monoclinic MoPdSe4 (P2_1/c) by GGA-PBEsol -> enthalpy of formation -0.32 eV atom⁻¹
Sr3Pd4Sb4 (Pmmm), neutral Sr vacancy (12-fold site), 33-atom cell by HISS -> mean density of states in a window of roughly ±0.4 eV centred on E_F 0.253 states/eV per atom
cubic AlMgRhZr (F-43m), Al-site Cd, 1 in 8 by HSE06 hybrid DFT (remark: doubtful: it includes the strain energy of another functional's geometry) -> substitution energy 1.58 eV
V2MoMn (F-43m), (110) surface, 6.2 Å film by HSE06 hybrid DFT (remark: doubtful: it includes the strain energy of another functional's geometry) -> surface formation energy 3.32 J/m^2
S4O15I2 (P1), Se substituting for I (site 1 of 2), 16.7% Se by HSE06+D3(BJ) -> theoretical electronic gap between occupied and empty levels 2.163 eV, total spin magnetic moment of the cell 1 Bohr magnetons
Au7CuIn2Sb2 (C2/m), neutral Cu interstitial, 24-atom cell, from the pure elements by PET-MAD-S 1.6 (machine-learned potential) (remark: doubtful: the cells may differ in a second way, such as a distortion that only some of them made, so their differences needn't come from the stated change) -> formation energy E_f 0.79 eV
orthorhombic Ge4La3Pt4 (Immm), neutral missing La atom (12-fold site), 33-atom cell by r2SCAN meta-GGA -> mean density of states in a window of roughly ±0.4 eV centred on E_F 0.619 states/eV per atom
tetragonal CuNiP2Sr (I-4m2), (100) slab, 12.0 Å film by GGA-PBEsol -> mean density of states in a window of roughly ±0.2 eV centred on E_F 0.368 states/eV per atom
La2Pd4InAl (P-3m1), (10-10) surface, 3.9 Å film by MS1 (remark: doubtful) -> work function 3.03 eV
tetragonal Ge2PdYZn (I-4m2), neutral Zn-on-Pd antisite, 25-atom cell by r2SCAN meta-GGA -> avg. 1NN radial relaxation around the defect (+ outward, − inward) -0.019 Å, maximum atomic displacement in the host lattice 0.047 Å
Zr3FeAl3Si2 (P-62m), (10-10) surface, 22.8 Å film by GGA-PBEsol -> mean density of states in a window of roughly ±0.2 eV centred on E_F 0.592 states/eV per atom
tetragonal CoIr2Mn (I-4m2), (100) slab, 3.6 Å film by GGA-PBEsol -> mean distance to the closest neighbouring atom 2.487 Å, geometric slab thickness excluding atomic radii 2.534 Å, shortest interatomic distance 2.465 Å
trigonal Mo2S3Se5V2 (P3m1), vanadium-site Bi (next to 6 Se), 1 in 6 by N12 -> mean density of states in a window of roughly ±0.4 eV centred on E_F 0.401 states/eV per atom, spin polarization near the Fermi level -9.89 %, total spin magnetic moment of the cell 1.892 Bohr magnetons, highest spin magnetic moment among all atomic sites 0.597 Bohr magnetons
orthorhombic MgSeTe3Zn3 (Pmm2), neutral missing Te atom (next to 4 Zn), 32-atom cell by HSE06 hybrid DFT -> avg. 1NN radial relaxation around the defect (+ outward, − inward) -0.052 Å, maximum atomic displacement in the host lattice 0.905 Å
SrSnF6 (P312) by GAM -> theoretical E_gap 5.40 eV
hexagonal ordered Sn0.5Ge0.5 (P6_3/mmc) by SCAN (remark: doubtful: it includes the strain energy of another functional's geometry) -> enthalpy of formation 0.04 eV atom⁻¹
monoclinic F4H2K3Sc (C2/m) by HSE06 hybrid DFT (remark: doubtful) -> reciprocal of the direction-averaged inverse hole effective mass 1.972 m_e
tetragonal As2CaCoRu (I-4m2), (100) slab, 4.0 Å film by r2SCAN meta-GGA -> theoretical E_gap 0.00 eV
CeYAg4In2 (P4/mmm) by r2SCAN meta-GGA -> net spin moment 0.14 μ_B/atom
CdTe (P42/mnm), (101) surface, 11.9 Å film by HSE06 hybrid DFT -> ionization potential (IP) 5.89 eV [measured: CdTe (F-43m): ionisation energy = 5.7 eV]
orthorhombic As3Co2Fe2PPd4 (Fmm2) by OFR2 -> theoretical E_gap 0.00 eV
monoclinic Ba3F3N (P2_1/m), N-site P, 1 in 4 by r2SCAN meta-GGA -> theoretical maximum bandgap in the neighbourhood of the Fermi energy 1.471 eV, theoretical electronic gap between occupied and empty levels 1.471 eV
monoclinic AsGaIn2P2 (Cm), (010) slab, 6.1 Å film by HSE06 hybrid DFT -> surface formation energy 0.69 J/m^2
tetragonal AlGeSc (P4/nmm) by HSE06 hybrid DFT -> mean density of states in a window of roughly ±0.2 eV centred on E_F 0.418 states/eV per atom
tetragonal Pd3V2 (I4/mmm), (110) slab, 3.8 Å film by HISS -> mean density of states in a window of roughly ±0.2 eV centred on E_F 0.684 states/eV per atom
monoclinic HfSe2TaTe2 (C2/m), isolated sheet, 2 layers by optB88-vdW (remark: doubtful) -> mean density of states in a window of roughly ±0.2 eV centred on E_F 0.505 states/eV per atom
orthorhombic calcium chromate(VI) (Imma) by r2SCAN meta-GGA -> cell volume per atom 13.9 Å³ per atom [measured: CaCrO4 (I41/amd): volume = 13.89 Å³/atom (diffraction)]
monoclinic BaCd2Cs2O4 (C2/m), (010) slab, 4.0 Å film by SCAN+rVV10 (remark: doubtful: it includes the strain energy of another functional's geometry) -> surface formation energy 0.47 J/m^2
η-Ni3Ti, (0001) slab, 10.3 Å film by MEAM (force field) -> surface formation energy 2.10 J/m^2
hexagonal MgSe2Zr (P6_3/mmc), (10-10) slab, 9.6 Å film by HSE06 hybrid DFT -> work function 3.77 eV
rock-salt lead monoselenide, Se-site N, 1 in 16 by SevenNet-l3i5 (machine-learned potential) -> substitution energy 3.21 eV
Ti6Ga2C (P-62m), neutral H interstitial, 27-atom cell, from the pure elements by PET-OMat-S (machine-learned potential) -> formation energy E_f -0.61 eV